Simulation summary

compound; symmetry; case; functional; remark; V/N [Å3/atom]; experiment
V2Ni12Si7; P-3; -; r2SCAN; -; 11.7; -
C14H4Te12; P21; -; PET-OMat-S+D3(BJ) (machine-learned potential); -; 20.5; -
BaMg3O4; Cmmm; -; rigid-ion Morse (force field); -; 12.3; -
C13H6F3I2N; P212121; under 6 GPa pressure; rVV10; doubtful: the cell isn't fully relaxed; 10.9; C13H6F3I2N (P212121) at ambient pressure: volume 13.91 Å³/atom (120 K, diffraction)
V5W2; R-3m; -; r2SCAN; -; 14.0; -
1T-niobium ditelluride; -; uniaxial strain ε = -0.8% along [11-20]; HSE06+D3(BJ); -; 24.0; unstrained NbTe2 (C2/m): volume 26.20 Å³/atom (diffraction)
Ni3N2; R-3c; -; MS-PBEl; -; 9.4; -
CaPS3; R-3; -; r²SCAN+D3(BJ); -; 23.4; -
4H-GeC; P63mc; -1.5% uniaxial strain along [0001]; MACE-MPA-0 (machine-learned potential); -; 12.3; -
B20 cobalt monosilicide; -; -; GFN1-xTB (tight binding); -; 11.5; -
PtGe6S2Se5; C2/m; -; PBEsol; -; 20.7; -
Nb2O5 (niobia); P-1; under 16 GPa pressure; r²SCAN+D3(BJ); -; 10.3; Nb2O5 (C2/c) at ambient pressure: volume 11.91 Å³/atom (diffraction)